DFT results

In the lab, SnO2 (P42/mnm) shows a volume of 11.97 Å³/atom (diffraction). At the optB86b-vdW level, tin dioxide [Fddd, orthorhombic] shows a V/N of 23.0 A^3/atom.
According to rigid-ion Morse (force field), MgZnO₂ [R-3m, rhombohedral] (uniaxially strained by -1% along [1-100]) has a V/N of 9.2 A^3/atom.
When CaH2 (Pnma) at ambient pressure is measured, the volume is 12.25 Å³/atom (150 K, diffraction). At the PET-MAD-S 1.6 (machine-learned potential) level, calcium hydride [P4₂/mnm, tetragonal] (pressurized to 16 GPa) shows a V/N of 11.4 A^3/atom.
At the PBEsol level, Sn₂SO₅ [C2/m, monoclinic] shows a V/N of 14.6 A^3/atom.
According to PBE, YIn₃N₄ [Cmmm, orthorhombic] ((100) in-plane biaxial strain of -0.75%) has a V/N of 13.4 A^3/atom.
According to PBE+D3(BJ), Ga₈SeS₇ [P3m1, trigonal] (pressurized to 0.5 GPa) has a V/N of 21.5 A^3/atom.
According to PBE, LiScFe₂O₄ [P4/mmm, tetragonal] has a V/N of 10.2 A^3/atom.
Experiment gives unstrained Mg2SiO4 (Pnma) a volume of 10.33 Å³/atom (298 K, diffraction). At the rigid-ion Morse (force field) level, forsterite (magnesium orthosilicate) (uniaxially strained by -0.8% along [100]) shows a V/N of 10.5 A^3/atom.
According to PET-OMAD-S+D3(BJ) (machine-learned potential), HfGeSi₄O₁₂ [C2, monoclinic] has a V/N of 13.4 A^3/atom.
At the SevenNet-l3i5 (machine-learned potential) level, Cs2Zn3ZrF12 [R-3m] shows a V/N of 17.8 A^3/atom.
Measurements on unstrained LaN (Fm-3m) find a volume of 18.62 Å³/atom (diffraction). At the r2SCAN+rVV10 level, rock salt lanthanum nitride [Fm-3m, cubic] (uniaxially strained by +1.2% along [001]) shows a V/N of 18.6 A^3/atom.
At the PBE+U level, Hf3SnO8 [Pm-3m] shows a V/N of 11.0 A^3/atom.
According to PBE, Ag₃Cu₉Sn₄ [Pm, monoclinic] has a V/N of 15.9 A^3/atom.
According to rev-vdW-DF2, SnGeS₂ [Pmn2₁, orthorhombic] has a V/N of 22.7 A^3/atom.
When Au (Fm-3m) is measured, the volume is 16.88 Å³/atom (293 K, diffraction). According to r²SCAN, body-centered cubic gold has a V/N of 17.9 A^3/atom.
At the PBEsol level, titanium monosilicide [Cmmm, orthorhombic] ((001) in-plane biaxial strain of +2.25%) shows a V/N of 14.5 A^3/atom.